Formula & Symmetry & Case & Functional & Calculated direct band gap [eV] & experiment \\
\hline
Cd$_4$HgTe$_5$ & R3m & - & r2SCANh & 1.100 & Cd4HgTe5 (alloy, F-43m): band gap 1.05 eV (300 K, optical transmission) \\
orthorhombic calcium titanium oxide & Pnma & under uniaxial strain of -0.5% in the [001] direction & r2SCAN0 & 4.978 & unstrained CaTiO3 (orthorhombic perovskite, Pnma): smallest direct gap 3.5 eV (Gamma-Gamma, approximate) \\
CuAu-ordered InGaP$_2$ & P$\bar{4}$m2 & - & HSE06+D3(BJ) & 1.614 & InGaP2 (alloy, F-43m): band gap 1.9 eV (295 K) \\
rocksalt strontium sulphide & Fm$\bar{3}$m & - & GW (G0W0@PBE) & 4.469 & smallest direct gap 4.83 eV (NaCl type, single crystal, 2 K, direct gap at X point) \\